[DFT (LDA)] orthorhombic Al3N2As (space group #36): calculated min. direct gap = 2.098 eV
[hybrid DFT (HSE06)] monoclinic GaNbO4 (space group #12), -0.75% uniaxial strain along [100]: calculated min. direct gap = 5.548 eV, E_strained − E_unstrained = 0.412 meV atom⁻¹, uniaxial stress (tension positive) = -1.332 GPa
[hybrid DFT (HSE06)] delafossite AgAlO2 (space group #166): calculated min. direct gap = 4.200 eV
[hybrid DFT (HSE06)] monoclinic Ag2ZnGeSe2Te2 (space group #5): calculated min. direct gap = 0.586 eV
[GW (G0W0@r2SCAN)] monoclinic Pb2Cd4Se3Te3 (space group #8), at 3 GPa: calculated min. direct gap = 1.824 eV
[DFT (r2SCAN)] Mg5OSe4 (space group Immm): calculated min. direct gap = 2.087 eV
[TPSS] monoclinic CoPSe (space group #14) (remark: doubtful: the gap is so narrow that the bands may be crossed or inverted): calculated min. direct gap = 0.599 eV
[hybrid DFT (HSE06)] monoclinic Mg2PbZnTe4 (space group #6), +0.5% uniaxial strain along [100]: calculated min. direct gap = 2.088 eV, optical transition energy (median) = 4.701 eV
[TASK] orthorhombic Ga4AlInN6 (space group #65), -1.6% uniaxial strain along [001]: calculated min. direct gap = 2.608 eV
[DSH] hexagonal GaBN2 (space group #187), at 2 GPa: calculated min. direct gap = 3.840 eV
[hybrid DFT (HSE06)] trigonal Hg3Be5S7Se (space group #156), +1.6% biaxial strain in the (10-10) plane: calculated min. direct gap = 1.135 eV, E_strained − E_unstrained = 4.759 meV atom⁻¹, average in-plane stress (tensile positive) = 2.462 GPa
[DFT (LDA)] rhombohedral PbGe3Te4 (space group #160): calculated min. direct gap = 0.702 eV
[DFT-PBEsol] trigonal GeSi5 (space group #156): calculated min. direct gap = 0.730 eV
[DD-RSH-CAM] trigonal BaTiAs2O8 (space group #147): calculated min. direct gap = 6.462 eV, optical transition energy (median) = 12.14 eV
[hybrid DFT (HSE06)] InGa3P2Sb2 (space group Cmm2): calculated min. direct gap = 0.532 eV
[DFT (r2SCAN)] monoclinic Y2In4O9 (space group #8), +2% biaxial strain in the (001) plane: calculated min. direct gap = 2.152 eV
[GW (G0W0@r2SCAN)] monoclinic In2AlP2As (space group #8), on the lattice of In2GaP2As: calculated min. direct gap = 1.776 eV
[hybrid DFT (HSE06)] trigonal In2HfCl6 (space group #164): calculated min. direct gap = 4.188 eV
[hybrid DFT (HSE06)] Ti3Si4C7 (space group R3m): calculated min. direct gap = 1.977 eV
[GW (G0W0@HSE06)] monoclinic Sr2Ca2MgCdP4 (space group #8), -1% uniaxial strain along [100]: calculated min. direct gap = 2.388 eV
[hybrid DFT (HSE06)] monoclinic LaInTeSe (space group #6), on the lattice of LaAlTeSe (remark: doubtful: a control may not isolate what it is meant to, or may not be quite as described): calculated min. direct gap = 0.840 eV
[hybrid DFT (HSE06)] tetragonal MgZnO2 (space group #122): calculated min. direct gap = 3.724 eV, hole effective mass (harmonic mean over directions) = 1.265 m_e; vs experimental value: MgZnO2 (alloy, P63mc): band gap 4.5 eV (film)
[mBJ] cubic NaBa2O6At (space group #225), -2.4% uniaxial strain along [001]: calculated min. direct gap = 2.860 eV
[ωB97X] tetragonal Cs2TaOBr5 (space group #107), at 6 GPa: calculated min. direct gap = 7.454 eV